Calculated properties

Within r2SCAN, Ga6 Mg5 O14 [C2/m] is found to have a bulk modulus of 168 GPa. Within r2SCAN+rVV10, 2H-WS2 [P63/mmc] is found to have a shear modulus of 43 GPa and a Young's modulus of 104 GPa. Experimentally, WS2 (P63/mmc) has a Young's modulus of 302.4 GPa (monolayer). Cu5 Hg1 Se4 Sn2 Te4 [P4̄2m] was studied in r2SCAN, where its energy of formation equals -0.25 eV per atom. Within HSE06+D3, indium monotelluride (InTe) [P6₃/mmc] is found to have a theoretical band gap of 0.81 eV. In experiments on InTe (P63/mmc), the band gap is 1.8 eV (film, 2 layers, scanning tunnelling spectroscopy).